Computed values

| Compound | Space group | Case | Method | Remark | Result | measured |
|---|---|---|---|---|---|---|
| MgPbSe2 | P4/mmm | - | PET-OMat-S (machine-learned potential) | - | E_mix (ref. PbSe and MgSe, both Fm-3m) 129.5 meV atom⁻¹ | - |
| α-ThSi2-type strontium disilicide | - | - | PET-OMAD-S (machine-learned potential) | - | elastic stiffness coefficient c44 38.56 GPa; Poisson's ratio (Voigt–Reuss–Hill average) 0.220; longitudinal wave velocity of the polycrystalline aggregate 5.401 km/s; S-wave velocity of the polycrystalline material 3.237 km/s; Debye temperature from elastic constants 380.4 K | SrSi2 (P4332): Debye temperature 380 K (polycrystal, from elastic constants, quoted from Hashimoto et al.) |
| TlCd | P4/mmm | - | PBEsol | - | DOS within ~0.4 eV of EF 0.422 states/eV per atom; VRH shear modulus G 5.09 GPa; Hill-averaged Young's modulus 14.64 GPa; maximum zone-centre phonon frequency ω_max of the modelled cell 94.58 1/cm; Poisson's ratio (Voigt–Reuss–Hill average) 0.439; longitudinal wave velocity of the polycrystalline aggregate 2.114 km/s | - |
| TiAgCuAl | P4mm | - | MACE-MPA-0 (machine-learned potential) | - | average volume per atom 15 A^3/atom | - |
| Cd4SeTe3 | P-4m2 | - | PET-OMAD-S (machine-learned potential) | without LO-TO splitting | highest optical phonon frequency at Γ 169 1/cm | - |
| KO3Br | R3m | +1.2% equibiaxial strain in (0001) | r2SCAN | - | cell parameter a 6.027 Å; density 3.272 g/cm^3; avg. NN distance rNN 1.919 Å; shortest bond length from K to its first coordination sphere 2.899 Å; first-shell K bond distance (max.) 3.072 Å; εzz (z normal to the (0001) plane) -1.370 % | unstrained KO3Br (R3m): a = 6.014, c = 8.156 Å; unstrained KO3Br (hexagonal, R3m): density 3.27 g/cm³ (298 K) |
| Ta2NbN3 | P-6 | - | MACE-MPA-0 (machine-learned potential) | - | lowest zone-centre optic mode frequency (negative when imaginary) 80.83 1/cm | - |
| Ti2NbVN4 | Cmmm | - | r²SCAN+D3(BJ)-ATM+SOC | - | DOS within ~0.2 eV of EF 0.497 states/eV per atom | - |
| ordered AlSb0.5P0.5 | R-3m | - | PBEsol | - | Debye temperature from elastic constants 304.7 K | - |
| wurtzite ZnO | P63mc | +2.4% biaxial strain in the (0001) plane | PBEsol on HSE06 bands + spin-orbit coupling | - | mean mobility of electrons over crystal directions at 300 K 298.9 cm² V⁻¹ s⁻¹; mean electron mobility in the plane of strain at 300 K 335.3 cm² V⁻¹ s⁻¹; electron drift mobility at 300 K, perpendicular to the strain plane 226.0 cm² V⁻¹ s⁻¹ | unstrained ZnO (zincite, P63mc): electron mobility 200 cm²/(V s) (lattice mobility) |
| InAl3P4 | I-42m | - | PET-OMAD-S (machine-learned potential) | without LO-TO splitting | highest optical phonon frequency at Γ 437 1/cm | - |
| ThCr2Si2-type LaCo2Si2 | I4/mmm | - | PBEsol | - | cell parameter a 3.929 Å; lattice parameter c 10.08 Å; density 6.677 g/cm^3; avg. NN distance rNN 2.436 Å | a = 4.018, c = 10.08 Å (diffraction) |